1. La5Pb3 [P63/mcm], +2.4% biaxial strain in the (0001) plane, other dimensions held: r2SCAN meta-GGA mean distance to the closest neighbouring atom 3.388 angstrom, distance from lanthanum to the closest atom in its first coordination shell 3.343 angstrom, first-shell La bond distance (max.) 4.301 angstrom
2. Ti2InCN2 [Cm, No. 8]: GGA-PBE (remark: doubtful: the average over energy may be far from the value at the Fermi level itself, and can even change the other way) D(E) averaged from about 0.4 eV below to about 0.4 eV above EF 0.294 states/eV per atom
3. Fe2PCl, sheet: GGA-PBE D(E) averaged from about 0.2 eV below to about 0.2 eV above EF 0.640 states/eV per atom, spin polarization near EF 1.73 %, largest local spin magnetic moment μ_spin 2.338 Bohr magnetons
4. Ca2SbCl [P3m1, No. 156]: HSE06@PBE computed minimum direct band gap 1.920 eV
5. Fe2Pt3Pd3 [P4mm, No. 99]: LAK D(E) averaged from about 0.2 eV below to about 0.2 eV above EF 0.533 states/eV per atom, spin polarization near EF -48.90 %, largest local spin magnetic moment μ_spin 3.551 Bohr magnetons
6. ZrSnSSe3 [P3m1], +2% biaxial strain in the (0001) plane: DFT-LDA average volume per atom 24.4 Å3/atom
7. Ag4CuNiSb2 [Pmm2, No. 25]: r2SCAN meta-GGA heat of formation 0.14 eV/atom
8. Ca2ScTaO6 [P4/mmm, No. 123]: SevenNet-0 (machine-learned potential) (remark: without LO-TO splitting) highest optical phonon frequency at Γ 809 cm^-1
9. silicon carbide (SiC) [P63mc, No. 186], biaxially strained by -0.5% in the (0001) plane: GGA-PBEsol strain energy Es 1.002 meV per atom, mean in-plane stress σ∥ (positive = tensile) -3.047 GPa
10. Mg4SSeTe2 [P-42m, No. 111], biaxially strained by -1% in the (001) plane: GGA-PBEsol lattice parameter a 6.069 angstrom, lattice parameter c 6.160 angstrom, ρ_calc 3.392 g/cm3, mean distance to the closest neighbouring atom 2.568 angstrom, distance from magnesium to the closest atom in its first coordination shell 2.491 angstrom, first-shell Mg bond distance (max.) 2.748 angstrom
11. PdCuNiSn [Pmm2, No. 25]: GGA-PBE (remark: doubtful: it includes the strain energy of another functional's geometry) heat of formation -0.18 eV/atom
12. beta-silicon nitride, shear strain of +1.5% between the [11-20] and [1-100] directions: GGA-PBE hole conductivity effective mass (directional harmonic mean) 1.039 m_e, strain energy Es 0.808 meV per atom, shear stress τ 1.660 GPa
13. HfSn2SiO8 [Cmm2, No. 35], uniaxial strain ε = -0.75% along [010]: GGA-PBEsol effective mass of electrons 0.31 m_e
14. LiNbS3 [R3c]: GGA-PBE ρ_calc 3.319 g/cm3, mean distance to the closest neighbouring atom 2.362 angstrom, lattice parameter a 6.319 angstrom, lattice parameter c 17.02 angstrom, S-site bond length averaged over the 4 nearest neighbours 2.539 angstrom
15. NaSn2AsBr2 [P-6m2, No. 187]: SevenNet-l3i5 (machine-learned potential) elastic tensor component C44 5.85 GPa, Poisson's ratio (Hill) 0.363, longitudinal sound velocity vl (polycrystalline) 2.872 km/s, polycrystalline transverse sound velocity 1.333 km/s, elastic Debye temperature θD 144.0 K
16. Cd2Zn6S5Se3 [P3m1, No. 156]: GGA-PBEsol lattice parameter a 3.927 angstrom, lattice parameter c 26.01 angstrom, ρ_calc 4.850 g/cm3, mean distance to the closest neighbouring atom 2.377 angstrom, distance from selenium to the closest atom in its first coordination shell 2.428 angstrom, first-shell Se bond distance (max.) 2.606 angstrom
17. ordered Hf0.25Zr0.75O2 [Pm, No. 6]: DFT-LDA (remark: doubtful: it includes the strain energy of another functional's geometry) heat of formation -3.89 eV/atom
18. Sn3Se2Te [P-3m1, No. 164]: r2SCAN meta-GGA average volume per atom 28.9 Å3/atom
19. Cr3Hf2ZrN6 [Amm2]: GGA-PBE D(E) averaged from about 0.4 eV below to about 0.4 eV above EF 0.299 states/eV per atom, spin polarization near EF 7.84 %, largest local spin magnetic moment μ_spin 2.959 Bohr magnetons
20. Sc3In2Al3N8 [Cm, No. 8]: vdW-DF2 (remark: doubtful: it includes the strain energy of another functional's geometry) heat of formation -1.14 eV/atom
21. ordered Ta0.5Nb0.5C [R-3m, No. 166]: r2SCAN meta-GGA D(E) averaged from about 0.2 eV below to about 0.2 eV above EF 0.318 states/eV per atom, mean magnitude of the group velocity on the Fermi surface 7.915 10⁵ m/s
22. InBPAs [R3m, No. 160]: GGA-PBEsol average volume per atom 17.8 Å3/atom
23. potassium hexachlorotungstate(IV) (K2WCl6) [Fm-3m, No. 225]: MACE-MPA-0 (machine-learned potential) average volume per atom 28.8 Å3/atom
24. WCr3O12 [Pmm2], on the lattice of WRe3O12: DFT-LDA D(E) averaged from about 0.4 eV below to about 0.4 eV above EF 0.209 states/eV per atom, largest local spin magnetic moment μ_spin 0.000 Bohr magnetons
25. β-Sn3N4 [P63/m]: r2SCAN meta-GGA effective mass of electrons 0.11 m_e
26. ordered PbS0.5Se0.5 [R-3m, No. 166], biaxially strained by +1.5% in the (0001) plane: PW91 strain energy Es 2.830 meV per atom, mean in-plane stress σ∥ (positive = tensile) 1.077 GPa
27. wurtzite magnesium selenide [P63mc, No. 186]: GGA-PBE bulk modulus 45 GPa [observed: MgSe (Fm-3m): bulk modulus = 62.8 GPa (powder, energy-dispersive X-ray diffraction under pressure)]
28. LiSbSe2 [R-3m, No. 166]: GGA-PBEsol heat of formation -0.64 eV/atom
29. Ni2PAs [C2/m], +2.4% biaxial strain in the (100) plane: GGA-PBE D(E) averaged from about 0.2 eV below to about 0.2 eV above EF 0.486 states/eV per atom
30. tetragonal germania: PET-OMat-S (machine-learned potential) average volume per atom 9.8 Å3/atom [observed: volume = 9.23 Å³/atom (diffraction)]
31. CaPbZr2O6 [I-42m, No. 121]: revTPSS (remark: doubtful) effective mass of electrons 0.49 m_e
32. LaBiSc2O6 [R32, No. 155], in the LaBiAl2O6 lattice: GGA-PBE mean distance to the closest neighbouring atom 2.021 angstrom, Sc-site bond length averaged over the 6 nearest neighbours 1.967 angstrom